Calculated properties

Calculations on InGa2N2As (Imm2) with r2SCAN+D4 yield a D(E) averaged from about 0.2 eV below to about 0.2 eV above E<sub>F</sub> of 0.104 states/eV per atom.
With SevenNet-l3i5 (machine-learned potential), we obtain for L1₂-ordered AgPt<sub>3</sub> (+2.4% (001) biaxial strain, out-of-plane dimension fixed) (remark: without LO-TO splitting) a highest phonon wavenumber at q = 0 (without LO–TO splitting) of 152 cm^-1.
With DFT-HSE06, we obtain for RhSn2 (I4/mcm) (+2% biaxial strain in the (001) plane) (remark: without LO-TO splitting) a highest phonon wavenumber at q = 0 (without LO–TO splitting) of 237 cm^-1.
Calculations on Ga<sub>2</sub>Cu<sub>3</sub>Ni (#164) with RPA@r2SCAN yield a formation energy from the elements of 0.04 eV per atom.
Calculations on rock-salt CdO (uniaxially strained by -0.8% along [001]) with PET-OMat-S (machine-learned potential) yield a V/N of 13.7 Å^3/atom. Experimentally, unstrained CdO (Fm-3m) has a volume of 12.94 Å³/atom (diffraction).
With DFT-r2SCAN, we obtain for TlRb<sub>4</sub>Br<sub>5</sub> (#79) (remark: doubtful) a directionally averaged hole effective mass (harmonic mean) of 1.225 mₑ.
With DFT-PBEsol, we obtain for Co<sub>3</sub>Ni<sub>2</sub>Pt (#123) a lowest optical phonon frequency at Γ (imaginary shown as negative) of 91.75 cm^-1.
With v2-sregTM, we obtain for ZrTiSi (I4/mmm) (+2.4% biaxial strain in the (001) plane, other dimensions held) a calculated band-gap energy of 0.00 eV.
With BEEF-vdW, we obtain for BeRb<sub>2</sub>Cs<sub>2</sub>P<sub>2</sub> (#166) a formation energy from the elements of -0.38 eV per atom.
Calculations on PtTiCa<sub>2</sub>O<sub>6</sub> (#87) with RPA@r2SCAN yield a formation energy from the elements of -2.50 eV per atom.
With optPBE-vdW, we obtain for In<sub>5</sub>PdCa (#123) a D(E) averaged from about 0.2 eV below to about 0.2 eV above E<sub>F</sub> of 0.387 states/eV per atom.
Calculations on spinel In<sub>2</sub>CdO<sub>4</sub> with MACE-MPA-0 (machine-learned potential) yield a formation energy from the elements of -1.61 eV per atom.
With DFT-r2SCAN, we obtain for Zr<sub>3</sub>MgN (#221) a lowest optical phonon frequency at Γ (imaginary shown as negative) of 164.8 cm^-1.
Calculations on Cr<sub>3</sub>Rb<sub>3</sub>Se<sub>2</sub>S<sub>4</sub> (#1) with HISS yield a V/N of 22.5 Å^3/atom.
Calculations on HgZnSeTe (P3m1) with DFT-r2SCAN yield a V/N of 28.9 Å^3/atom.
With DFT (LDA), we obtain for NaIBr2 (R-3m) (remark: without LO-TO splitting) a highest phonon wavenumber at q = 0 (without LO–TO splitting) of 176 cm^-1.